Simulation summary

Formula, Symmetry, experiment, Theory, Bulk modulus [GPa]
YScSbTe, R3m, -, r2SCAN+rVV10, 67
orthorhombic ZnSr2SbAs, "Cmc2_1, #36", -, r2SCAN+rVV10, 40
VO2, Pbca, "VO2 (monoclinic M1, P21/c): bulk modulus 194 GPa (single crystal, 300 K, single-crystal XRD equation of state)", r2SCAN+U, 215
triclinic barium gallium fluoride (Ba2GaF8), "P-1, #2", -, r²SCAN, 54
skutterudite Co2Ge3Te3, -, -, r²SCAN, 92
rhombohedral magnesium ruthenium fluoride (MgRuF6), "R-3, #148", -, r²SCAN, 29
NbCo2Ru, P4/mmm, -, r²SCAN, 210
rock-salt EuS, -, "bulk modulus 61.5 GPa (NaCl-type (B1), X-ray diffraction under pressure)", r2SCAN+rVV10, 57
Cu2Mn3Ti(PO4)6, P1, -, r2SCAN+U, 99
hausmannite (Mn3O4), -, bulk modulus 137.4 GPa, r2SCAN+U, 142
orthorhombic ScMgAg4 intermetallic, "Cmmm, #65", -, r²SCAN, 89
hexagonal scandium zirconium boride (ScZrB4), "P6/mmm, #191", -, r²SCAN, 218